When tetragonal Zn5S2Se2Te [I-4m2] is calculated with DFT-r2SCAN, the atomic volume is 22.5 Å3/atom. When hexagonal KBC [P63/mmc] is calculated with SG4, the atomic volume is 11.3 Å3/atom. As measured, ZnSiO3 (C2/c) has a volume of 11.05 Å³/atom (diffraction). We ran DFT (LDA) on rhombohedral zinc metasilicate [R-3c] and found that its atomic volume is 10.1 Å3/atom. When MoRu2Ni [P-6m2] (at 3 GPa) is calculated with vdW-DF-cx, the atomic volume is 13.2 Å3/atom. When TaTiSi [I4/mmm] is calculated with DFT-PBEsol (remark: doubtful: it relaxed to a cell whose proportions differ from the given one's by over 8%), the atomic volume is 15.3 Å3/atom. We ran DFT-HSE06 on tetragonal PtPd3Mn4 [I4/mmm] (-2.4% uniaxial strain along [100]) and found that its atomic volume is 15.3 Å3/atom. When Pb2CdSe2Te [P-3m1] is calculated with rSCAN, the atomic volume is 28.7 Å3/atom. We ran AM05 on Ta3Nb5 [P4/mmm] and found that its atomic volume is 17.5 Å3/atom. We ran PET-OMAD-S (machine-learned potential) on monoclinic ordered Ga0.5Al0.5N [C2/m] and found that its atomic volume is 10.4 Å3/atom. We ran PET-MAD-S 1.6 (machine-learned potential) on rhombohedral GaIn4As3Sb2 [R3m] and found that its atomic volume is 29.8 Å3/atom. When tetragonal ordered In0.75Ga0.25As [P-4m2] is calculated with DFT (LDA), the atomic volume is 26.3 Å3/atom. We ran DFT-PBEsol on cubic ordered Al0.25In0.75P [P-43m] (-2% uniaxial strain along [111]) and found that its atomic volume is 23.8 Å3/atom. We ran PET-OMat-S (machine-learned potential) on orthorhombic ordered Mn2Ga0.5Al0.5 [Cmmm] (-1.2% biaxial strain in the (001) plane) and found that its atomic volume is 11.4 Å3/atom. We ran PET-MAD-S 1.6 (machine-learned potential) on orthorhombic Li2CaCl2Br2 [Cmmm] and found that its atomic volume is 23.9 Å3/atom. When tetragonal Ga3P2As [I-4m2] (-2% biaxial strain in the (001) plane) is calculated with DFT-PBEsol, the atomic volume is 20.4 Å3/atom. We ran DFT (LDA) on tetragonal AgCuHgSnTe4 [I-4] (at 8 GPa) and found that its atomic volume is 27.3 Å3/atom. When tetragonal BaMg4Pb2Si [P4/mmm] is calculated with DFT-PBEsol, the atomic volume is 26.7 Å3/atom. Measurements on CaPtGe (Pnma) at ambient pressure find a volume of 19.59 Å³/atom (diffraction). We ran DFT-HSE06 on orthorhombic CaPtGe [Imm2] (at 1.5 GPa) and found that its atomic volume is 19.5 Å3/atom. When monoclinic Mg2ZrS3O [Cm] is calculated with r2SCAN+D3(BJ), the atomic volume is 20.6 Å3/atom. We ran DFT-HSE06 on orthorhombic K2CuAuO4 [Amm2] and found that its atomic volume is 18.8 Å3/atom. When Ba2AuBi [Fm-3m] is calculated with DFT-HSE06, the atomic volume is 36.6 Å3/atom. When monoclinic CsI2 [C2/m] is calculated with DFT (LDA), the atomic volume is 47.3 Å3/atom. We ran CHGNet 0.3.0 (machine-learned potential) on trigonal Si3C [P3m1] (at 20 GPa) and found that its atomic volume is 11.7 Å3/atom. We ran DFT-PBEsol on rhombohedral MoPd3Se8 [R-3] and found that its atomic volume is 19.1 Å3/atom.